Computed values

CrCs2F6 (Fm-3m, #225) by BLYP => mean atomic volume 22 Å³/atom; vs expt.: volume = 20.40 Å³/atom (diffraction)
Ag2CO3 (P21/m, #11), Se atom occupying a C lattice site (Se_C), Se doping level: 12.5% by DD-r2SCANH => theoretical widest DOS gap near the Fermi level EF 2.928 eV, theoretical occupied-unoccupied gap 2.928 eV; vs expt.: undoped Ag2CO3 (monoclinic, P21/m): band gap = 2.5 eV
V2W (Fd-3m) by DFT-PBEsol => electronic density of states near the Fermi level (within about 0.4 eV) 0.671 states/eV per atom
Ti3Te4(110) surface (C2/m, #12), 7.1 Å thick film by MVS (remark: doubtful: the gap is so narrow that the bands may be crossed or inverted) => theoretical band-gap energy 0.0 eV
Te2Se (R3m, #160), freestanding sheet, 1L nanosheet by r2SCAN+D3(BJ) (remark: doubtful) => conduction band minimum below the vacuum level 4.9 eV
Pd2SrBaP2(11-20) surface (P-3m1, #164), 6.2 Å thick film by DFT-r2SCAN => mean NN distance 2.623 Å, film thickness (nucleus to nucleus) 4.480 Å, shortest interatomic distance 2.309 Å
CoNi2InSb (P-6m2), (11-20) surface, 8.2 Å film by DFT-r2SCAN => net magnetization 0.3 μ_B/atom
zircon VLuO4, Pd atom occupying a vanadium lattice site (Pd_V), on 1 of 6 sublattice sites by DFT-PBEsol => theoretical widest DOS gap near the Fermi level EF 0.784 eV, theoretical occupied-unoccupied gap 0.415 eV; vs expt.: undoped VLuO4 (I41/amd): band gap = 3.76 eV (optical absorption)
In6Ga2Te3Se5 (P3m1), neutral Se vacancy (site 4 of 5), 48-atom cell by HSE06+D3(BJ) => theoretical widest DOS gap near the Fermi level EF 0.584 eV, theoretical occupied-unoccupied gap 0.584 eV
RhGa4 (P-421c), (001) surface, 6.5 Å film by HSE12 => electronic density of states near the Fermi level (within about 0.2 eV) 0.389 states/eV per atom
Zn3Pd2Ti(110) surface (P4mm, #99), 9.0 Å thick film by DFT-PBEsol => surface energy σ 1.3 J/m²
Ag4SnSb (P4/mmm) by vdW-DF3-opt1 (remark: doubtful: it includes the strain energy of another functional's geometry) => enthalpy of formation 0.1 eV/atom
Cu2BaSb2Se6 (P-1, #2) by DFT-PBEsol => theoretical widest DOS gap near the Fermi level EF 0.322 eV, theoretical occupied-unoccupied gap 0.322 eV
CaSO4 (I41/a, #88), Ag atom occupying a Ca lattice site (Ag_Ca), on 1 of 8 sublattice sites by r2SCAN+D3(BJ) => total magnetization of the cell 0.998 Bohr magnetons, highest spin moment of any atom 0.374 Bohr magnetons
TaMoS3Se (P3m1), Bi substituting for Se (next to 3 Ta), 1 in 6 by HSE06+D3(BJ) (remark: doubtful: it includes the strain energy of another functional's geometry) => substitution energy E_sub 1.7 eV
Ag2SiSe3(100) surface (Cmc21, #36), 12.0 Å thick film by revTPSS => ionisation energy 5.4 eV